Crystal; Space group; System; expt.; Theory; Result
Sc₂Cu₅Al₅; P6̄m2, #187; -; -; r2SCAN meta-GGA; "shear modulus 62 GPa; Young's modulus of elasticity 157 GPa"
Y5Se4S; I4/mmm; -; -; r²SCAN, from the optical spectrum; free-carrier plasma energy 5.17 eV
Dy₄Ni₂Hg₅; P2/m, #10; -; -; r²SCAN+rVV10; "shear modulus 27 GPa; Young's modulus of elasticity 72 GPa"
Fe₂CoSn₃; Cmmm, #65; -; -; r2SCAN meta-GGA; "intermediate principal plasma energy normalized to the largest 0.90; solar absorptance of a flat surface 38 %; light transmittance τ_v of a layer of thickness 200 nm under daylight illumination 0.00 %; quasi-static Q_LSPR (−ε_1/ε_2) at 555 nm 0.16; 555 nm reflectivity 52 %; reflectance difference between polarizations at 555 nm 15 points"
Cu₃PSe₄; I4̄2m, #121; temperature: 300; -; Boltzmann equation in the hybrid HSE06; "HSE06-BTE ⟨κ_l⟩ at 300 K 2.41 W/(m K); smallest eigenvalue of κ_lat (HSE06, phonon BTE, T = 300 K) 2.34 W/(m K); lattice thermal conductivity anisotropy ratio κ_max/κ_min at 300 K (BTE, HSE06) 1.09; phonon ⟨Γ/ω⟩ at 300 K (HSE06, BTE) 4.84 %; proportion of lattice thermal conductivity due to interband phonon tunnelling at 300 K (Boltzmann transport, HSE06) 5.67 %"
Ba₅Ce₄ZrO₁₅ (312̄); C2/m, #12; -; -; r2SCAN meta-GGA; γ_surf 0.9 J m-2
Fe2Co3; I4/mmm; -; -; r2SCAN meta-GGA; V/N 11 Å³ per atom
YSn₂; Cmcm, #63; -; -; r²SCAN, from the optical spectrum; free-carrier plasma energy 5.07 eV
Ni₂Zn₃Si; Fd3̄m, #227; -; -; r²SCAN, with independent particles; "extinction coefficient k of the film at 248 nm 2.61; n (film, λ = 248 nm) 1.73"
AgIn3Sb2Se2; P-4m2; (001) surface; -; r²SCAN+rVV10; IP 5.6 eV
olivine LiMgAsO₄; -; -; -; r²SCAN+U; V/N 11 Å³ per atom
CaGa₂P₂; P6₃/mmc, #194; -; density 3.853 g/cm³ (hexagonal, single crystal, 200 K, X-ray density); r²SCAN+rVV10; "mass per unit volume 3.87 g/cm³; energy above the lowest-energy combination of other phases -35 meV/atom; cohesive energy of the solid 3.89 eV/atom"
CaLaFeMoO₆; Pc, #7; -; -; r²SCAN+U; "mass per unit volume 5.82 g/cm³; energy above the lowest-energy combination of other phases 17 meV/atom"
FeNi6Ge; Fm-3m; -; -; r2SCAN meta-GGA; "largest atomic magnetic moment 3.25 μ_B; saturation magnetic polarisation J_s 0.81 T; absolute DOS spin polarization at E_F 55 %; magnetic energy difference ΔE = E_other − E_FM (lowest-energy other order) 30 meV per magnetic atom"
La₃BiS₆; R3̄, #148; -; -; r2SCAN meta-GGA; "shear modulus 18 GPa; Young's modulus of elasticity 50 GPa"
antipolar orthorhombic ZrO₂; -; -; ZrO2 (P21/c): volume 11.73 Å³/atom (298 K, diffraction); HSE06+D3; V/N 11 Å³ per atom